DFT results

* Ni3PtGeSi (#156): TPSS E_form -0.40 eV per atom
* BiIn3Ni8 (#187): MACE-MPA-0 (machine-learned potential) E_form 0.03 eV per atom
* ScIn2GaN4 (P3m1), -2.4% biaxial strain in the (0001) plane: PBE conduction-band effective mass 0.15 m_e
* La3Ti2RuO9 (P4/mmm): PBEsol N(E) within ~0.4 eV of E_F 0.350 states/eV per atom
* ZnNiAl (#74), at 3 GPa: PBEsol volume per atom 12.6 Å³/atom
* LiInTe2 (lithium indium ditelluride) (#156), ε_biax = +2.25% in the (0001) plane, all other strains zero: PBE lowest optical-branch frequency at the BZ center (negative for an imaginary mode) 35.30 1/cm
* K2ZrO3 (potassium metazirconate) (#62), shear strain of +2.25% between the [001] and [010] directions: LDA conduction-band effective mass 0.52 m_e
* delta-H3AlO3, biaxial ε_∥ = -2%, (001) plane: PBE0@PBE calculated smallest valence-to-conduction band gap at the same k-point 8.624 eV
* NiFe3C (#221): PBEsol max. atomic spin moment m_s 1.667 μB
* rutile titanium(IV) oxide, biaxial ε_∥ = -0.75%, (100) plane: HSE06 calculated smallest valence-to-conduction band gap at the same k-point 3.366 eV [measured: unstrained TiO2 (rutile, P42/mnm): smallest direct gap 3.2 eV]
* BaSrHfZrO6 (P4/nmm), +3% shear strain between [001] and [110]: PBEsol (remark: doubtful) harmonic mean of the directional hole effective masses 1.237 m_e
* PdMn (#221): revTPSS (remark: not the ground state) N(E) within ~0.2 eV of E_F 0.513 states/eV per atom, ⟨v_F⟩ 6.515 10⁵ m/s, max. atomic spin moment m_s 3.932 μB [measured: PdMn (CuAuI type, P4/mmm): ordered moment 4.4 μB (for Mn, 298 K, neutron diffraction)]
* Ga4Al2N3As3 (P3m1): BLYP N(E) within ~0.4 eV of E_F 0.078 states/eV per atom
* Hg3Cd3S5Se (#156), biaxial ε_∥ = -3%, (0001) plane: HSE06 calculated E_g 0.88 eV
* MnCo2 (P-3m1): PBE density of states at the Fermi energy 1.664 states/eV per atom, ⟨v_F⟩ 2.747 10⁵ m/s
* Al6P5As (P3m1): r2SCAN+rVV10 calculated E_g 1.93 eV
* A15 Nb3Si: PBE volume per atom 16.7 Å³/atom [measured: Nb3Si (Pm-3m): volume 18.79 Å³/atom (diffraction)]
* WZrSi4 (#22): MACE-MPA-0 (machine-learned potential) modulus of rigidity (Hill average) 107.4 GPa, Hill-averaged Young's modulus 267.5 GPa
* KSbSe2 (#13): PET-MAD-S 1.6 (machine-learned potential) E_form -0.83 eV per atom
* Pb2Sc2S5, sheet: LDA electron affinity χ 5.87 eV
* Ag2Ni2F7 (#12): r2SCAN max. atomic spin moment m_s 1.820 μB
* Pb3C2Ge (#119): PBE bulk elastic modulus 55 GPa
* Pt4GeSi3 (Pm): PBEsol N(E) within ~0.2 eV of E_F 0.245 states/eV per atom
* MnLi2F5 (#15): TPSS (remark: not the ground state) max. atomic spin moment m_s 3.193 μB